| Compound | Space group | Case | experimental value | Method | Remark | E_vac − E_F [eV] |
|---|---|---|---|---|---|---|
| (11-20) W2CSi surface | P-6m2 | 7.4-Å-thick slab | - | PBE | - | 4.44 |
| (11-20) TiO surface | P-6m2 | 7.0-Å-thick slab | TiO (phase not stated): work function 4.7 eV (photoemission spectroscopy) | PBEsol+U | - | 4.00 |
| Co2HfSi2 | I4/mmm | (100) surface, 3.7 Å film | - | PBEsol | - | 4.74 |
| CoNiSi4 | C2/m | (110) surface, 10.8 Å film | - | r2SCAN | - | 5.09 |
| Ga3Lu | - | slab cut parallel to the (111) plane, ~10 Å thick, outermost Ga replaced by In | - | PBE | - | 4.06 |
| (001) delta′-Ti2N surface | - | 4.4-Å-thick slab | - | PBE | - | 3.31 |
| TiS | P63/mmc | (10-10) surface, 8.3 Å film | - | PBE | - | 3.81 |
| CuAl | - | slab cut parallel to the (100) plane, ~9 Å thick, outermost Al replaced by Ti | - | PBE | - | 3.28 |
| MoWSe2Te2 | Pmn21 | ultrathin sheet, thickness 1 layer | - | LDA | doubtful | 4.70 |
| MnPtSb | F-43m | (110) surface, 10.9 Å film | - | PBEsol | - | 4.62 |
| (111) fluorite-type CoSi2 surface | Fm-3m | 9.2-Å-thick slab | CoSi2 (Fm-3m): work function 4.4 eV (approximate mid-value of reported values) | PBE | - | 5.16 |
| TaSe2 | P63/mmc | ultrathin sheet, 2 ML | TaSe2 (P63/mmc): work function 5.5 eV (film, 4 layers, in-situ ultraviolet photoemission) | PBE+D3(BJ) | - | 5.40 |
| Y2BNBr2 | Cm | ultrathin sheet, thickness 1 layer | - | LDA | doubtful | 4.95 |
| (10-10) δ′-NbN surface | - | 10.2-Å-thick slab | NbN (phase not stated): work function 3.92 eV | PBE | - | 3.68 |
| TaN | P63/mmc | (10-10) surface, 7.5 Å film | TaN (phase not stated): work function 4.3 eV (film, approximate, gate metal) | vdW-DF-C09 | - | 4.07 |
| GeBi2Te4 | - | ultrathin sheet, +3% in-plane biaxial strain | - | LDA | doubtful | 4.99 |